Computed values

Crystal	Space group	Case	Theory	Remark	Result	experimental value
fluorite-type MgF₂	Fm3̄m, cubic	-	HSE06	-	V/N 10.0 Å3/atom	MgF2 (P42/mnm): volume 10.73 Å³/atom (diffraction)
TiMoNiSi₃	Amm2, orthorhombic	-	PBEsol	-	V/N 13.4 Å3/atom	-
Ge₂Te₂Se	Cmc2₁, orthorhombic	-	PBEsol	-	lattice constant a 3.892 Å; b 23.13 Å; c 5.626 Å; D_calc 6.286 g/cm3; mean nearest-neighbour (NN) spacing 2.704 Å	-
C₃H₂₀Cl₂N₂O₅Pt	P1̄, triclinic	at a pressure of 1 GPa	LDA	-	V/N 7.5 Å3/atom	C3H20Cl2N2O5Pt (P-1) at ambient pressure: volume 9.32 Å³/atom (150 K, diffraction)
Ca₂SbTaO₆	R3̄, rhombohedral	at a pressure of 6 GPa	GW (G0W0 from PBEsol)	-	calculated band gap E_g 2.02 eV	-
ordered Hg₀.₆Zn₀.₄S	I4̄m2, tetragonal	-	LAK	-	hole effective mass m_h* harmonically averaged over directions 0.251 m_e	-
Zr₂AuGa₃	R3̄m, rhombohedral	-	HSE12	-	calculated band gap E_g 0.00 eV	-
MnCo₄Al₅	P4/mmm, tetragonal	under uniaxial strain of +1.5% in the [100] direction, other dimensions fixed	r2SCAN	doubtful	net spin moment 0.20 μ_B/atom	-
Au2Sb3	P63/mmc	-	PBEsol	-	mean density of states in a window of roughly ±0.2 eV centred on E_F 0.482 states/eV per atom; C11 99.77 GPa; C12 95.37 GPa; C13 79.49 GPa; C33 105.5 GPa; C44 -4.20 GPa	-
Cu2GeTe3	Imm2	+0.5% uniaxial strain along [001]	MS1	-	mean density of states in a window of roughly ±0.2 eV centred on E_F 0.162 states/eV per atom	-
TaMoNiAl	F-43m	-	TPSS	-	calculated band gap E_g 0.00 eV	-
Ca3ScPt4	P4/mmm	-	SevenNet-0 (machine-learned potential)	-	C44 24.28 GPa; Poisson's ratio (Voigt–Reuss–Hill average) 0.387; aggregate compressional wave velocity V_P 3.161 km s⁻¹; polycrystalline transverse sound velocity 1.357 km s⁻¹; Θ_D (elastic) 166.4 K	-
ZnMn2CrO6	R3	+1.5% biaxial strain in the (0001) plane	CHGNet 0.3.0 (machine-learned potential)	-	E(ε) − E(0) 3.057 meV/atom; mean in-plane stress (negative in compression) 3.199 GPa	-
Cr₄ZrSe₈	P3̄m1, trigonal	with the lattice vectors of Cr₄TiSe₈	PBEsol	-	mean nearest-neighbour (NN) spacing 2.500 Å; ⟨d⟩ from the Zr site to its 8 NNs 2.711 Å	-
NpSn₃	P4/mmm, tetragonal	+1.5% biaxial strain parallel to (100), zero out-of-plane strain	PBEsol	-	mean nearest-neighbour (NN) spacing 3.248 Å; min. Np–1NN distance 3.248 Å; longest Np bond length in the first coordination shell 3.273 Å	-
CoPt₄Cu₃	P3m1, trigonal	-	PET-OMat-S (machine-learned potential)	-	lowest zone-center optical phonon frequency (negative if imaginary) 29.83 cm⁻¹	-